Calculated properties

According to rVV10, SnNbHfS₆ (space group R3) has a formation enthalpy of -1.07 eV per atom.
At the SevenNet-l3i5+D3(BJ) (machine-learned potential) level, C₂₄H₁₅AsF₆O₈S₈ (space group P1̄) shows an atomic volume of 11.5 Å3/atom.
At the WC level, Ru₂MoTi (space group P4/mmm) ((100) plane strained biaxially by +1.6%) shows a calculated energy gap of 0.00 eV.
At the r2SCAN+rVV10 level, Rh₅Pd₃W (space group Imm2) shows a near-Fermi-level density of states (DOS, window half-width ≈ 0.2 eV) of 0.947 states/eV per atom.
According to HSE06+D3(BJ), C6F4BrNO (space group P21) has a calculated minimum vertical band gap of 2.547 eV.
At the PBEsol level, Sc4AgNi2Mg (space group R-3m) shows a K_0 of 89 GPa.
At the HSE06 level, TaLuSe₄ (space group P2/c) shows a lattice parameter a of 6.465 angstrom, a lattice parameter b of 6.940 angstrom, a lattice parameter c of 6.721 angstrom, a D_calc of 7.604 g/cm^3, a mean nearest-neighbor separation of 2.557 angstrom and an angle between the a and c axes of the conventional cell of 103.3 °.
According to PET-OMat-S (machine-learned potential), Pb₂FeMn (space group P4/mmm) (remark: doubtful: it relaxed to a cell whose proportions differ from the given one's by over 8%) has a lowest optical-branch frequency at the BZ center (negative for an imaginary mode) of -51.39 cm⁻¹.
At the PET-OMat-S (machine-learned potential) level, manganese(IV) oxide (MnO₂) (space group Pnnm) ((001) plane strained biaxially by +1.5%) shows an atomic volume of 10.0 Å3/atom. As measured, unstrained MnO2 (P42/mnm) has a volume of 9.25 Å³/atom (diffraction).
At the PET-MAD-S 1.6 (machine-learned potential) level, Mg₂BaSi₂O₇ (space group C2/c) ((001)-plane biaxial strain: +4.5%, cell clamped out of plane) (remark: without LO-TO splitting) shows a highest-frequency Γ mode without LO–TO splitting of 1021 cm⁻¹.
At the B3LYP level, C₂Br₆Se (space group P2₁/m) (under 3 GPa pressure) shows a calculated minimum vertical band gap of 1.881 eV.
According to PBEsol, ZnPb₂STe₂ (space group I4/mmm) (under 4.5 GPa pressure) has a near-Fermi-level density of states (DOS, window half-width ≈ 0.2 eV) of 0.095 states/eV per atom.
According to HSE06, Li₃Nb₄ (space group P6/mmm) has a lowest optical-branch frequency at the BZ center (negative for an imaginary mode) of -132.2 cm⁻¹.
At the HSE06 level, Cs2InSb (space group P21/m) (+1% uniaxial strain along [010]) shows a calculated minimum vertical band gap of 0.797 eV, a hole effective mass m_h* harmonically averaged over directions of 1.281 m_e, a strain energy of 0.414 meV/atom and a uniaxial stress (tension positive) of 0.260 GPa.
At the r2SCAN level, Al4CN2S (space group I-42m) shows a K_0 of 160 GPa.
According to PBEsol, SnMg₂Te₃ (space group P3̄m1) has a formation enthalpy of -0.63 eV per atom.